| crystal | space group | system | functional | result | measured |
|---|---|---|---|---|---|
| CuAl2-type Ta2Ni | - | under biaxial strain of +1% in the (100) plane | EAM (force field) | atomic volume 15.5 Å^3/atom | unstrained Ta2Ni (I4/mcm): volume = 15.55 Å³/atom (diffraction) |
| FeB-type hafnium monosilicide | #62 | [010], [100] shear strain component = +3.38% | r2SCAN | mean nearest-neighbor separation 2.547 Å; shortest bond length from Si to its first coordination sphere 2.436 Å; longest Si bond length in the first coordination shell 2.877 Å | - |